crystal  space group  system  experiment  theory  remark  result
orthorhombic Hf2ZrTiN4  No. 65  -  -  PW91  doubtful: it includes the strain energy of another functional's geometry  E_form -1.76 eV/atom
monoclinic PtRu3GeSi3  No. 6  with the lattice vectors of PtNi3GeSi3  -  LDA  -  density of states within about 0.2 eV of the Fermi energy 0.644 states/eV per atom
fluorite-type silica  No. 225  -  SiO2 (P3221): volume 12.54 Å³/atom (diffraction)  r2SCAN  -  average volume per atom 7.7 Å^3/atom
orthorhombic magnesium aluminate  No. 74  (010) biaxial strain, ε = -1.2%  -  PBE  -  maximum distance from O to its first-shell neighbors 2.038 Å; out-of-plane strain normal to (010) 0.685 %
cubic AgCu2Sn  No. 225  -  -  PBE  without LO-TO splitting  ω_max(Γ) 149 cm-1
orthorhombic titanium orthosilicate  No. 65  (001) biaxial strain, ε = +0.5%  -  LDA  -  computed electronic band gap 1.02 eV
tetragonal CdSnS2  No. 99  at a pressure of 1 GPa  -  LDA  -  density of states within about 0.2 eV of the Fermi energy 0.241 states/eV per atom; mean Fermi velocity ⟨v_F⟩ 4.604 10⁵ m/s
cubic AuSn2  No. 225  -  AuSn2 (Pbca): volume 23.72 Å³/atom (diffraction)  PBE  -  average volume per atom 26.1 Å^3/atom
monoclinic SnZn2CdO4  No. 6  -  -  PBE  -  computed minimum direct band gap 0.815 eV
trigonal Pt2Al3  No. 164  -  -  PET-OMat-S (machine-learned potential)  -  lowest q = 0 optical phonon frequency ν_opt (minus sign if imaginary) 105.5 cm-1
tetragonal SnSi5Ge6  No. 115  shear strain of +1.12% between the [110] and [001] directions  -  GLLB-SC  -  electron effective mass m* 0.30 m0
trigonal Si4Ge2CSn  No. 156  23% unlike-species pairs, P3m1 ordering  -  PBEsol  -  total energy with respect to the P3m1 configuration with 31% unlike-atom pairs -190.6 meV atom⁻¹